[DFT-r2SCAN] Ir₄Al, (100)-oriented film, t_film ≈ 9 Å, surface ∥ parent {310}_cubic, outermost Ir → Cu: near-Fermi-level density of states (DOS, window half-width ≈ 0.2 eV) = 0.775 states/eV per atom
[DFT-HSE06] TiWSi in Pnma: calculated band gap = 0.0 eV
[DFT-HSE06] cubic cesium zirconium chloride in No. 225: volume = 34 Å³ per atom [lab value: volume 31.31 Å³/atom (diffraction)]
[DFT-PBEsol] AlB2-type zirconium diboride (101̄1) in No. 191, 10.8 Å thick: E_surf = 3.2 J/m2
[DFT-PBEsol] Mg2ZnV2O8 in C2/m: volume = 11 Å³ per atom
[DFT-r2SCAN] monoclinic Ge₂Si₅C (010) in No. 8, 9.2 Å thick: mean nearest-neighbour (NN) spacing = 2.121 Å, slab thickness between the outermost nuclei = 8.592 Å, shortest interatomic distance = 1.779 Å
[DFT-HSE06] monoclinic Rb₂In₂As₂O (010) in No. 12, 8.6 Å thick: ionization potential = 4.3 eV
[vdW-DF] trigonal NaBa₃Ru₂O₉ in No. 164: near-Fermi-level density of states (DOS, window half-width ≈ 0.4 eV) = 0.648 states/eV per atom